Simulation summary

With HSE06+D3, we obtain for demicheleite-(Cl) (BiSCl) a theoretical E_g of 2.47 eV. When it is measured, the band gap is 1.89 eV (experimental value quoted from Springer Materials).
Calculations on rhombohedral SbI3 (structure from r2SCAN with the rVV10 vdW correction) with PBE0 yield a theoretical E_g of 3.25 eV. As measured, it has a band gap of 2.2 eV.
With rVV10, we obtain for beta-UO3 (P21) a theoretical E_g of 1.41 eV. As measured, UO3 (P21) has a band gap of 2.17 eV (experimental value quoted from Idriss).
With revPBE+D3, we obtain for SbTeI (C2/m) a theoretical E_g of 0.67 eV. Experimentally, SbTeI (phase not stated) has an optical gap of 1.25 eV (along c, E parallel to c).
With DFT-HSE06, we obtain for matlockite-type BiOBr a theoretical E_g of 3.28 eV. In experiments on it, the band gap is 2.77 eV.
Calculations on Na2WO4 (Fd-3m) with SCAN yield a theoretical E_g of 5.77 eV.
With DFT-HSE06, we obtain for monoclinic CuF2 a theoretical E_g of 4.75 eV.
Calculations on Ba3Sr2Ti5O15 (C2/m) (on the r2SCAN structure) with B3LYP yield a theoretical E_g of 3.58 eV. As measured, Ba0.6Sr0.4TiO3 (alloy, Pm-3m) has an optical gap of 3.1 eV (ceramic, UV-vis absorption).